Calculated properties

r2SCAN predicts that Pb2GdAl3O8 [No. 224] has a mean Bader basin volume (Pb) of 25.2 Å³, a mean Bader basin volume (Gd) of 14.8 Å³, a mean Bader basin volume (Al) of 3.5 Å³ and a mean Bader basin volume (O) of 17.2 Å³. r2SCAN predicts that YZnGa5 [P4/mmm] has an interband ε2 (0.5 eV) of 138, an interband ε2 (0.75 eV) of 81, an interband ε2 (1 eV) of 58, an interband ε2 (1.25 eV) of 43, an interband ε2 (1.5 eV) of 36 and an interband ε2 (2 eV) of 21. r²SCAN+rVV10 gives C15H16N2O3S [No. 2] a mean electron effective mass of 26.00 electron masses. r2SCAN predicts that niobium trisulfide-I [No. 2] has a r2SCAN gap without the coupling of 0.47 eV. Experimentally, NbS3 (P-1) has a band gap of 1.0 eV (photoconduction edge). r2SCAN predicts that TiW4Si10 [No. 139] has a bulk modulus of 214 GPa. r²SCAN+U shifted to the HSE06 gap gives Cs6Cr2O7 [P21/c] an onset of direct absorption at 1 per μm of 3.45 eV, a calculated onset above band gap of 0.03 eV, an onset of direct absorption at 10 per μm of 3.80 eV, a direct absorption at 589 nm of 0.00 per μm and an efficiency of an ideal solar cell 0.5 μm thick by direct absorption of 1.3 %. r2SCAN predicts that Ti2Ga5 [No. 127] has a nearest neighbours (Ga–Ga) of 2.71 Å and a nearest neighbours (Ti–Ga) of 2.71 Å. r2SCAN gives YPt2In5 [Immm] (remark: metallic, and in good metals electrons carry most of the heat) a bulk over shear modulus of 3.00, a longitudinal sound speed of 3.74 km/s, a transverse sound speed of 1.80 km/s, a mean sound speed of 2.02 km/s, a Debye temperature of 214 K and a minimum lattice thermal conductivity of 0.52 W/(m K). r²SCAN+U+rVV10 gives Mn3GeBr8 [R-3m] a mean electron effective mass of 1.60 electron masses. r2SCAN predicts that SrLa3Cu4O10 [No. 6] has an electrons per atom (filled shells, La 5d) of 1.2, a band centre from the Fermi level (filled shells, La 5d) of -3.73 eV, an electrons per atom (filled shells, La 4f) of 0.2, a band centre from the Fermi level (filled shells, La 4f) of -2.69 eV, an electrons per atom (filled shells, Cu 3d) of 9.2 and a band centre from the Fermi level (filled shells, Cu 3d) of -2.98 eV. r²SCAN+rVV10 predicts that Cs5InBr6 [C2/m] has an electron density of states mass of 1.6 m_e, an effective density of conduction states at 300 K of 5.1e+19 per cm³, a distance to the next conduction band of 0.25 eV, a hole mass of 7.4 m_e, a hole density of states mass of 9.9 m_e and an effective density of valence states at 300 K of 7.9e+20 per cm³. r2SCAN predicts that LaIr2GeP [No. 129] has an interband ε2 (3 eV) of 14 and an interband ε2 (5 eV) of 8.9.